Computed values

1. SnNbO3 (space group Ima2): r2SCAN+rVV10 maximum local magnetic moment 0.12 μ_B, J_s 0.04 T, spin polarization ratio at the Fermi energy (absolute value) 65 %
2. La9Co2Bi9 (space group I4/mmm), (210) surface plane: PBEsol surface energy per unit area 0.67 J m-2
3. AuRuO2 (space group C2/m): r2SCAN mass density 10.97 g/cc, formation energy with respect to competing phases 64 meV per atom, cohesive energy E_c 4.68 eV atom⁻¹, density of states at the Fermi level 0.35 per eV per atom
4. Pd20Te7 (space group R-3): r2SCAN cell volume per atom 17.2 Å^3/atom
5. KOsO3 (space group R-3): HSE06 calculated E_g (direct) 2.21 eV
6. La2MoO6 (space group I-42m), (103) surface plane: r2SCAN VBM depth below vacuum 6.76 eV
7. SnGeSe3 (space group C2/m): rev-vdW-DF2 mass density 5.09 g/cc, formation energy with respect to competing phases 43 meV per atom
8. MnCoIr2 (space group P4/mmm): r2SCAN maximum local magnetic moment 3.49 μ_B, J_s 0.30 T, spin polarization ratio at the Fermi energy (absolute value) 40 %, lowest energy among non-FM spin configurations, referenced to FM -163 meV per magnetic atom
9. half-Heusler MgNiSb: r2SCAN rigidity modulus 49 GPa, elastic modulus 126 GPa
10. BeCN2 (space group R-3m): GW (G0W0@r2SCAN) calculated VBM–CBM gap 4.69 eV
11. CsCl-type FeRh, (110) surface plane: r2SCAN vacuum work function 4.78 eV
12. CsRbPa2Te6 (space group Fm-3m): r2SCAN+rVV10 mass density 5.83 g/cc, formation energy with respect to competing phases 32 meV per atom, cohesive energy E_c 4.14 eV atom⁻¹
13. Ti6GaAl (space group Fm-3m): r2SCAN net magnetic moment μ 0.00 μ_B/atom
14. full-Heusler Fe2TiGe (space group Fm-3m): r2SCAN rigidity modulus 149 GPa, elastic modulus 368 GPa
15. K2CuBi (space group Cmcm): r2SCAN net magnetic moment μ 0.00 μ_B/atom
16. YInN2 (space group R-3m): r2SCAN+rVV10 ΔH_f -1.03 eV atom⁻¹
17. Ni2Mn3O8 (space group P-1): r2SCAN rigidity modulus 98 GPa, elastic modulus 248 GPa
18. Cu3Zn2O5 (space group C2): r2SCAN cell volume per atom 11.2 Å^3/atom
19. YMo4N5 (space group Pbcm): r2SCAN cell volume per atom 12.4 Å^3/atom
20. BaTe (space group Cmcm): HSE06 calculated VBM–CBM gap 1.98 eV
21. β-berlinite (AlPO4): r2SCAN r2SCAN-calculated ε_inf 2.20; vs experimental value: AlPO4 (P3221): electronic permittivity = 2.32 (in the basal plane, optical value quoted from Weber's handbook)
22. CuSi3 (space group R-3m): r2SCAN cell volume per atom 17.6 Å^3/atom
23. Cu2MgSiSe4 (space group I-4): HSE06 calculated VBM–CBM gap 2.15 eV
24. RbNdTa2O6 (space group P4mm): r2SCAN mass density 6.82 g/cc, formation energy with respect to competing phases 95 meV per atom, density of states at the Fermi level 0.14 per eV per atom